Task: estimate the revTPSS result for RbKCdO$_2$ (I4mm) ((001) plane strained biaxially by -1.5%).
Answer: volume 23.1 Å³ per atom

Task: estimate the MACE-MPA-0 (machine-learned potential) result for Ba$_3$SnO$_5$ (P$\bar{4}$3m).
Answer: volume 21.4 Å³ per atom

Q: What does r2SCAN meta-GGA give for Ba$_2$SrSb$_2$ (P$\bar{3}$m1)?
A: The volume is 43.1 Å³ per atom.

Q: What does r2SCAN meta-GGA give for Cu$_3$Pt$_9$Al$_4$ (Amm2)?
A: The volume is 14.1 Å³ per atom.

Task: estimate the SevenNet-l3i5 (machine-learned potential) result for Fe$_5$Co$_2$Pt$_2$Ni (P4mm) ((100) plane strained biaxially by -2.4%).
Answer: volume 12.1 Å³ per atom

Task: estimate the DFT (PBEsol) result for Y$_9$Al$_3$SO$_2$ (P$\bar{3}$m1).
Answer: volume 22.2 Å³ per atom

Q: What does rev-vdW-DF2 give for MoS$_2$ (Pa$\bar{3}$) (at a pressure of 2 GPa)?
A: The volume is 17.0 Å³ per atom.
In experiments on MoS2 (R3m) at ambient pressure, the volume is 17.68 Å³/atom (diffraction).

Q: What does DFT (PBEsol) give for MgZnHg$_2$Te$_4$ (I$\bar{4}$2m)?
A: The volume is 32.5 Å³ per atom.

Q: What does LAK give for TaPdCuIn (F$\bar{4}$3m)?
A: The volume is 17.0 Å³ per atom.

Q: What does BEEF-vdW give for TaMoRu2Ni2Si6 (Cm, #8)?
A: The volume is 15.2 Å³ per atom.

Task: estimate the vdW-DF-C09 result for MgHfN2 (P3m1).
Answer: volume 12.5 Å³ per atom

Task: estimate the r2SCAN meta-GGA result for Hg$_3$STe$_2$ (Imm2).
Answer: volume 32.2 Å³ per atom